DFT results

r2SCAN meta-GGA run on potassium lithium tungstate (P6_3, #173) finished: density = 4.00 g/cm³, energy above competing phases = 14 meV/atom, cohesive energy = 5.50 eV/atom
r2SCAN+U+rVV10 run on Cs2MnCrBr6 (I4/mmm, #139) finished: formation energy = -1.52 eV/atom
r2SCAN+rVV10 run on ThTiBr4Cl4 (I-4) finished: formation energy = -1.81 eV/atom
r2SCAN meta-GGA run on BaSrAl8 (P4/mmm, #123) finished: formation energy = -0.27 eV/atom
at 1064 nm, r2SCAN carried to HSE06's gap by Miller's rule run on lead titanium oxide (R3m, #160), wavelength: 1064 finished: largest phase-matched effective d at 1064 nm = 8.16 pm/V, phase-matched d²/n³ at 1064 nm = 4.10 pm²/V², powder's d at 1064 nm = 13.34 pm/V, largest d for like polarisations at 1064 nm = 22.87 pm/V
r2SCAN meta-GGA run on BaTbFe2O5 (Pmma, #51) (remark: 4f levels left out) finished: computed least direct gap = 0.45 eV
HSE06 hybrid DFT run on GaAlSb2 (R3m, #160) finished: computed band gap = 1.05 eV
r2SCAN+rVV10 run on Cs2Pd3Bi3 (P-6m2, #187), wavelength: 633, thickness: 10 finished: yellowness b* = -8, chroma C* = 11, share of sunlight that a flat surface absorbs = 58 %, share of daylight that a film 10 nm thick passes = 45 %, width of the hyperbolic range of photon energy = 0.00 eV
phonons alone in PBEsol, at 300 K run on SrCu2Ge2 (I4/mmm) finished: mean free path of electrons at 300 K = 12.0 nm
r2SCAN meta-GGA run on Li2PtGa (P4_2/mmc, #131), nonmagnetic calculation finished: volume = 13.7 Å³/atom; vs experiment: Li2PtGa (F-43m): volume 13.97 Å³/atom (diffraction)
r2SCAN+rVV10 run on ScMgH4 (P4/mmm, #123) finished: density = 2.30 g/cm³, energy above competing phases = 54 meV/atom, cohesive energy = 3.03 eV/atom, states at Fermi level = 0.19 per eV per atom
r2SCAN meta-GGA run on LiNiIn2 (Fm-3m, #225) finished: density = 7.64 g/cm³, energy above competing phases = 27 meV/atom, cohesive energy = 3.03 eV/atom, states at Fermi level = 0.25 per eV per atom
DFT (PBEsol) run on ScMgRh2 (Fm-3m) finished: density = 7.45 g/cm³, states at Fermi level = 0.45 per eV per atom
PBEsol, from the optical spectrum run on SrSnGe2 (P4/mmm), wavelength: 532, thickness: 10 finished: plasma energy of the free electrons = 6.06 eV
r2SCAN meta-GGA run on double perovskite strontium aluminum tantalate finished: net magnetic moment = 0.00 μB/atom
HSE06 with spin-orbit coupling run on Cu2ZnTiS4 (I-4, #82) finished: excess of the least direct gap over the band gap by HSE06 with spin-orbit coupling = 0.41 eV, narrowing of HSE06's band gap by spin-orbit coupling = 0.01 eV